Calculations on Cr4Sn (space group No. 87) with hybrid DFT (HSE06) yield a cell volume per atom of 13 Å³ per atom.

Calculations on neutral V_Ag in Zr4CoAg (space group No. 123) (24-atom cell, μi = μi(pure element)) with DFT (r2SCAN) yield a formation enthalpy of 1.5 eV.

Calculations on Si_O in nickel(II) aluminate (NiAl2O4) (space group No. 141) (1/16 substitution) with hybrid DFT (HSE06) (remark: doubtful: the cell isn't fully relaxed) yield a density of electronic states g(E) within roughly 0.4 eV on either side of the Fermi level of 0.000 states/eV per atom, a net spin magnetisation per cell of 4 μ_B and a largest atomic spin magnetic moment of 1.693 μ_B.

With v2-sregTM, we obtain for O substituting for N (site 3 of 8) in Sc3InAl4N8 (space group Pm) (6.25% O) (remark: doubtful: the moment doesn't fit the electron count, so bands are partly filled on this k-mesh) a net spin magnetisation per cell of 0.873 μ_B and a largest atomic spin magnetic moment of 0.213 μ_B.

Calculations on Sc2Cu2Zn3 (space group C2/m) with r2SCAN+rVV10 yield a density of electronic states g(E) within roughly 0.4 eV on either side of the Fermi level of 0.552 states/eV per atom.

With GAM, we obtain for the (10-10) surface of Ta4W2Mo3 (space group P-3m1) (15.6 Å film) a density of electronic states g(E) within roughly 0.2 eV on either side of the Fermi level of 0.861 states/eV per atom.

Calculations on MnFe4Co(11-20) (space group No. 156) (t_film = 7.3 Å) with MEAM (force field) yield a surface formation energy of 2.2 J/m2.

Calculations on Sb_Sn in La5AuSn2 (space group No. 55) (1/8 substitution) with HSEsol yield a density of electronic states g(E) within roughly 0.4 eV on either side of the Fermi level of 0.722 states/eV per atom.

With hybrid DFT (HSE06), we obtain for ramsdellite-type titanium(IV) oxide a calculated largest gap near EF of 4.134 eV and a calculated energy gap between occupied and unoccupied states of 4.134 eV. Experimentally, TiO2 (phase not stated) has a band gap of 3.0 eV (298 K).

Calculations on B substituting for Si in CuInSiSe4 (space group I-4) (1 in 5) with hybrid DFT (HSE06) yield a calculated largest gap near EF of 2.094 eV and a calculated energy gap between occupied and unoccupied states of 0.000 eV.

Calculations on CoPt2Ni3(10-10) (space group No. 164) (t_film = 4.6 Å) with DFT (r2SCAN) yield a mean nearest-neighbour (NN) spacing of 2.440 Å, a distance between the top and bottom atomic planes of the slab of 3.595 Å and a separation of the closest pair of atoms of 2.358 Å.

With hybrid DFT (HSE06), we obtain for neutral V_Al in YAlGe (space group No. 139) (calculated in a cell of 30 atoms) a density of electronic states g(E) within roughly 0.4 eV on either side of the Fermi level of 0.303 states/eV per atom.

With DFT (r2SCAN), we obtain for Fe_Ni in CaNi4Sn2 (space group No. 140) (1/16 substitution) (remark: doubtful) a substitutional energy of 0.8 eV.

Calculations on calcium molybdenum oxide (CaMoO4) (space group No. 141) with DFT-LDA yield a calculated largest gap near EF of 3.740 eV and a calculated energy gap between occupied and unoccupied states of 3.740 eV. In experiments on CaMoO4 (I41/a), the band gap is 3.87 eV (powder, optical band gap).

Calculations on neutral V_Co (next to 2 Co and 10 Mn) in Mn5Co3 (space group No. 65) (calculated in a cell of 32 atoms) with DFT (PBEsol) (remark: doubtful) yield a density of electronic states g(E) within roughly 0.4 eV on either side of the Fermi level of 1.312 states/eV per atom, a spin polarisation near the Fermi level of 19.99 %, a net spin magnetisation per cell of 8.744 μ_B and a largest atomic spin magnetic moment of 1.647 μ_B.

With r2SCAN+rVV10, we obtain for an atomically thin sheet of alpha-titanous chloride (1L) a largest atomic spin magnetic moment of 0.905 μ_B.